Simulation summary

NaScHf$_{2}$O$_{6}$ (I-42m, no. 121) by SevenNet-l3i5 (machine-learned potential) (remark: without LO-TO splitting) -> maximum zone-center phonon frequency (no LO-TO splitting) 818 cm^-1
B4AlNAs4 (R3m) by SevenNet-0 (machine-learned potential) (remark: without LO-TO splitting) -> maximum zone-center phonon frequency (no LO-TO splitting) 916 cm^-1
ordered AlP$_{0.8}$As$_{0.2}$ (I-4, no. 82), (001) in-plane biaxial strain of -3%, no out-of-plane cell relaxation by DFT-PBEsol (remark: without LO-TO splitting) -> maximum zone-center phonon frequency (no LO-TO splitting) 468 cm^-1
ordered InSe$_{0.5}$S$_{0.5}$ (P-6m2, no. 187) by PET-MAD-S 1.6+D3(BJ) (machine-learned potential) (remark: without LO-TO splitting) -> maximum zone-center phonon frequency (no LO-TO splitting) 284 cm^-1
A15 V3Au (Pm-3n) by PET-OMat-S (machine-learned potential) (remark: without LO-TO splitting) -> maximum zone-center phonon frequency (no LO-TO splitting) 271 cm^-1
CdZnO2 (P-4m2) by DFT-PBEsol (remark: without LO-TO splitting) -> maximum zone-center phonon frequency (no LO-TO splitting) 495 cm^-1
zincblende Si$_{0.5}$Ge$_{0.5}$, +3.6% [110]/[001] shear strain by DFT (r2SCAN) (remark: without LO-TO splitting) -> maximum zone-center phonon frequency (no LO-TO splitting) 422 cm^-1; vs observed: Si0.5Ge0.5 (diamond-type random alloy, Fd-3m): highest zone-centre phonon 490 cm⁻¹ (film, 300 K, Raman scattering)
α-Mg, uniaxially strained by +2.25% along [11-20] by MACE-MPA-0 (machine-learned potential) (remark: without LO-TO splitting) -> maximum zone-center phonon frequency (no LO-TO splitting) 223 cm^-1; vs observed: unstrained Mg (hcp, P63/mmc): highest zone-centre phonon 7.23 THz (290 K, Γ3+ mode, from force-constant fit to measured phonon data)